| crystal | space group | system | method | remark | result | experiment |
|---|---|---|---|---|---|---|
| tetragonal CsKSe | P42/mmc, no. 131 | using the CsKS cell parameters | SG4 | without LO-TO splitting | top zone-centre optical mode 137 cm^-1 | - |
| Sc2Al3N5 | Imm2 | - | optB88-vdW | - | conduction-band effective mass 0.83 m_e | - |
| tetragonal Fr2SbIBr4 | I4mm, no. 107 | - | r2SCAN | - | theoretical bandgap energy 2.77 eV | - |
| tetragonal BiAlPAs | P-4m2, no. 115 | - | LDA | - | lowest optical-branch frequency at the BZ center (negative for an imaginary mode) -71.99 cm^-1 | - |
| 1T-PdSe2 | P-3m1, no. 164 | at p = 4 GPa | optPBE-vdW | - | V/N 19.7 Å³ per atom | PdSe2 (Pbca) at ambient pressure: volume 21.20 Å³/atom (diffraction) |
| MgLaPd2Ge | I-4m2 | - | r2SCAN | - | out-of-plane (c-axis) ρλ product 27.53 10⁻¹⁶ Ω m² | - |
| Nb5Ir | Cmmm | - | MS1 | - | theoretical bandgap energy 0.00 eV | - |
| LiCa2AgBr6 | R3 | +4.5% uniaxial strain along [1-100] | PBEsol+D3 | - | energy relative to the unstrained structure 2.988 meV/atom; uniaxial tensile stress (negative in compression) 0.778 GPa | - |
| cubic Rb3VO4 | P-43m, no. 215 | - | r2SCAN | - | formation enthalpy -2.26 eV per atom | - |
| KZnHgGaSe4 | I-4 | - | PBEsol | - | conduction-band effective mass 0.09 m_e | - |
| wolframite-type ScNbO4 | - | - | HSE06+BSE | - | lowest direct exciton binding energy 0.808 eV; E_opt (first bright exciton) 4.488 eV; BSE refractive index at 589 nm 2.280 | - |
| Au5Se | P-62m | - | PBEsol | - | C33 205.0 GPa; C44 18.05 GPa; free-carrier plasma energy averaged over all directions 4.022 eV; Drude ħω_p (ab-plane component) 3.127 eV; unscreened plasma frequency along c 5.383 eV; bulk resistivity × MFP, directional mean 25.27 10⁻¹⁶ Ω m² | - |
| Cs3KH4O4 | P1 | - | r2SCAN | - | G_Hill 10.61 GPa; aggregate Young's modulus Y (VRH) 27.29 GPa; maximum zone-centre vibrational frequency of the computational cell 3651 cm^-1; E_mix (ref. CsHO and KHO, both Cmc21) 16.18 meV/atom; Voigt-Reuss-Hill Poisson ratio ν_VRH 0.286; longitudinal wave speed c_L in a polycrystal 2.986 km/s | - |
| tetragonal KAs3 | I4/mcm, no. 140 | - | PBEsol | - | V/N 31.1 Å³ per atom | - |
| hexagonal LiBa2AgP2 | P-6m2, no. 187 | - | PET-OMAD-S+D3(BJ) (machine-learned potential) | - | V/N 23.7 Å³ per atom | - |
| VBrCl | P3m1 | - | r²SCAN+D3(BJ) | not the ground state | max. atomic spin moment m_s 2.650 μB | - |
| tetragonal RbKCdTe2 | I-4m2, no. 119 | - | r2SCAN | - | formation enthalpy -0.84 eV per atom | - |
| rhombohedral TiSe2 | R-3m, no. 166 | - | r²SCAN+rVV10 | - | lowest optical-branch frequency at the BZ center (negative for an imaginary mode) 133.2 cm^-1 | - |
| cubic Cs3SeO4F | P-43m, no. 215 | - | PBEsol+D4 | - | static dielectric constant κ 7.1 | - |
| cubic Sc4PSe3 | Pm-3m, no. 221 | (111) biaxial strain, ε = +1% | r2SCAN | - | energy relative to the unstrained structure 1.919 meV/atom; direction-averaged in-plane stress σ_ip (positive for tension) 1.518 GPa | - |
| CaSc2ZrO6 | R3 | +2.4% shear strain between [11-20] and [0001] | r2SCAN | - | mean nearest-neighbor separation 2.079 Å; minimum first-shell distance around O 2.032 Å; distance from O to its farthest first-shell neighbor 2.495 Å | - |
| Rh2ZnGe | Fm-3m | - | PBEsol+DMFT | - | maximum dynamically screened moment of a d shell in the paramagnetic state 0.052 μB; highest instantaneous on-site magnetic moment of the d electrons 1.125 μB; quasiparticle mass enhancement 1/Z 1.091 | - |
| rhombohedral AlBAs2 | R3m, no. 160 | - | TPSS | - | theoretical bandgap energy 0.59 eV | - |
| rhombohedral MgCd2WO6 | R3, no. 146 | [0001], [11-20] shear strain component = +3% | evGW0@r²SCAN | - | theoretical bandgap energy 4.06 eV | - |
| Ta5W2 | R-3m | - | vdW-DF2 | - | electronic DOS in a window of about ±0.2 eV centered on the Fermi energy 1.075 states/eV per atom | - |
| orthorhombic InAl3P3As | Pmm2, no. 25 | - | PET-OMAD-S (machine-learned potential) | - | K_0 74 GPa | - |
| MgZn3S2Se2 | R3m | -1% uniaxial strain along [0001] | r2SCAN | - | strain averaged over the two transverse directions 0.258 % | - |
| monoclinic LaY3Se8 | Cm, no. 8 | - | WC | - | conduction-band effective mass 0.95 m_e | - |
| In2Al2N3As | Cmm2 | at 3 GPa | HSE06 | - | theoretical bandgap energy 0.00 eV | - |
| rhombohedral NaPt2Se3 | R-3m, no. 166 | - | PET-OMAD-S+D3(BJ) (machine-learned potential) | doubtful: it relaxed to a cell whose proportions differ from the given one's by over 8%; without LO-TO splitting | top zone-centre optical mode 238 cm^-1 | - |
| roquesite (CuInS2) | - | - | HSE06 | without LO-TO splitting | top zone-centre optical mode 327 cm^-1 | highest zone-centre phonon 328 cm⁻¹ (infrared spectroscopy) |
| ThCr2Si2-type BaRu2As2 | I4/mmm | - | mBEEF | - | electronic DOS in a window of about ±0.2 eV centered on the Fermi energy 0.351 states/eV per atom | - |